DFT results

r²SCAN+rVV10 gives STe (P212121) (remark: without LO-TO splitting) a highest Γ-point phonon frequency of 344 1/cm.
r²SCAN predicts that FO10Si3Y3 (P21/c) (remark: without LO-TO splitting) has a highest Γ-point phonon frequency of 1053 1/cm.
r²SCAN+U predicts that FeOSSn (P4/nmm) (remark: has imaginary modes; without LO-TO splitting) has a highest Γ-point phonon frequency of 536 1/cm.
r²SCAN predicts that double perovskite Ba2ScTaO6 (Fm-3m) (remark: without LO-TO splitting) has a highest Γ-point phonon frequency of 812 1/cm.
r²SCAN gives BaSn2 (P-3m1) (remark: without LO-TO splitting) a highest Γ-point phonon frequency of 156 1/cm.
r²SCAN predicts that Ca6HfS8 (Fm-3m) (remark: without LO-TO splitting) has a highest Γ-point phonon frequency of 309 1/cm.
r²SCAN+U+rVV10 gives CrF6Xe (P21/c) (remark: without LO-TO splitting) a highest Γ-point phonon frequency of 767 1/cm.
r²SCAN gives dithorium oxide phosphate (Th2O(PO4)2) (Cmce) (remark: without LO-TO splitting) a highest Γ-point phonon frequency of 1223 1/cm.
r²SCAN gives MgGaRhO4 (Imma) (remark: without LO-TO splitting) a highest Γ-point phonon frequency of 703 1/cm.
r²SCAN gives ytterbium oxysulfide (Yb2O2S) (P-3m1) (remark: without LO-TO splitting) a highest Γ-point phonon frequency of 471 1/cm.
r²SCAN+rVV10 predicts that AlBiCl6 (P21/c) (remark: without LO-TO splitting) has a highest Γ-point phonon frequency of 533 1/cm.
r²SCAN gives BaAg(SeO4)2 (P-1) (remark: without LO-TO splitting) a highest Γ-point phonon frequency of 893 1/cm.
r²SCAN+U predicts that AgCoF8Ni2 (Cmmm) (remark: without LO-TO splitting) has a highest Γ-point phonon frequency of 512 1/cm.
r²SCAN predicts that Au2In3PdSc3 (P-62m) (remark: without LO-TO splitting) has a highest Γ-point phonon frequency of 211 1/cm.
r²SCAN+rVV10 gives Ag2SiTe4Zn (I-42m) (remark: without LO-TO splitting) a highest Γ-point phonon frequency of 348 1/cm.
r²SCAN+U predicts that cubic perovskite potassium manganese fluoride (remark: without LO-TO splitting) has a highest Γ-point phonon frequency of 418 1/cm.
r²SCAN+rVV10 gives Ag3Bi3MnSe8 (R-3m) (remark: without LO-TO splitting) a highest Γ-point phonon frequency of 212 1/cm.
r²SCAN predicts that BaGa2O7Sb2 (R32) (remark: without LO-TO splitting) has a highest Γ-point phonon frequency of 901 1/cm.
r²SCAN gives α-Mg2V2O7 (P21/c) (remark: without LO-TO splitting) a highest Γ-point phonon frequency of 999 1/cm.
r²SCAN+rVV10 gives orthorhombic cesium calcium iodide (Pnma) (remark: without LO-TO splitting) a highest Γ-point phonon frequency of 187 1/cm.
r²SCAN predicts that MgHg2 (I4/mmm) (remark: without LO-TO splitting) has a highest Γ-point phonon frequency of 208 1/cm.
r²SCAN+rVV10 gives manganese phosphorus trisulfide (MnPS3) (R-3) (remark: without LO-TO splitting) a highest Γ-point phonon frequency of 566 1/cm. Experimentally, MnPS3 (monoclinic layered, C2/m) has a highest zone-centre phonon of 580.2 cm⁻¹ (single crystal, 300 K, Raman).
r²SCAN predicts that F7SnY (P21) (remark: without LO-TO splitting) has a highest Γ-point phonon frequency of 638 1/cm.
r²SCAN predicts that D0a Ni3Ta (remark: without LO-TO splitting) has a highest Γ-point phonon frequency of 268 1/cm.